Computed values

At the r²SCAN level, NaBa₂CoN₃ [P2₁/m, no. 11] shows a volume of 22.1 Å^3/atom.
According to r²SCAN, WRu [C2/m, no. 12] has a volume of 14.8 Å^3/atom.
According to r²SCAN, CsMo2O6 [Cmmm] has a volume of 15.1 Å^3/atom.
At the r2SCAN+U+rVV10 level, Na2MoO4 [Fd-3m] shows a volume of 13.1 Å^3/atom. Measurements on Na2MoO4 (Fd-3m) find a volume of 13.50 Å³/atom (298 K, diffraction).
According to r²SCAN, Sr₇Pb₂Ta₂N₆ [C2, no. 5] has a volume of 23.7 Å^3/atom.
At the rev-vdW-DF2 level, Ta₂Te₃ [C2/m, no. 12] shows a volume of 26.2 Å^3/atom. When Ta2Te3 (C2/m) is measured, the volume is 25.83 Å³/atom (diffraction).
At the r²SCAN level, Zr₇Mo₅C₁₂ [P6̄2m, no. 189] shows a volume of 11.7 Å^3/atom.
At the r²SCAN level, WMn₄Sb₄ [I4/m, no. 87] shows a volume of 21.0 Å^3/atom.
At the HSE level, Hg5Ga2Se8 [I-4m2] shows a volume of 27.8 Å^3/atom.
According to HSEsol, Al5Si18C20PN4 [Pm] has a volume of 10.2 Å^3/atom.
According to r2SCAN+rVV10, ZnGaSbTe [Pmm2] (no spin) has a volume of 28.3 Å^3/atom.
According to r²SCAN, K₂InNbO₅ [Ima2, no. 46] has a volume of 16.2 Å^3/atom.
At the r²SCAN level, Ni3BeB [Im-3] shows a volume of 9.8 Å^3/atom.
At the HSE level, γ-Ca₂GeO₄ shows a volume of 14.5 Å^3/atom. In the lab, Ca2GeO4 (Pnma) shows a volume of 14.46 Å³/atom (295 K, diffraction).
At the HSE level, Be₄Se₃S [P6₃mc, no. 186] shows a volume of 16.4 Å^3/atom.
According to r²SCAN, CdGaAlSiP₄ [I4̄, no. 82] has a volume of 20.8 Å^3/atom.
According to r2SCAN+rVV10, Hf₂ON₂ [P1, no. 1] has a volume of 12.6 Å^3/atom.
At the r²SCAN level, AgBO₂ [Cc, no. 9] shows a volume of 14.3 Å^3/atom.
At the r²SCAN level, ζ′-Ag₂Ga shows a volume of 16.8 Å^3/atom.
According to r2SCANh, AgMg₂₃Mo₇ReN₃₂ [P1, no. 1] has a volume of 12.8 Å^3/atom.
According to r2SCAN+rVV10, SrTeO₃ [P2₁/c, no. 14] has a volume of 16.8 Å^3/atom. Measurements on SrTeO3 (C2) find a volume of 17.89 Å³/atom (295 K, diffraction).
At the r²SCAN level, Zr3NbC4 [R-3m] shows a volume of 12.6 Å^3/atom.
At the r2SCANh level, Ba₂₄UMo₇O₄₈ [P1̄, no. 2] shows a volume of 17.0 Å^3/atom.
At the r²SCAN level, KNb2N3 [R-3m] shows a volume of 12.5 Å^3/atom.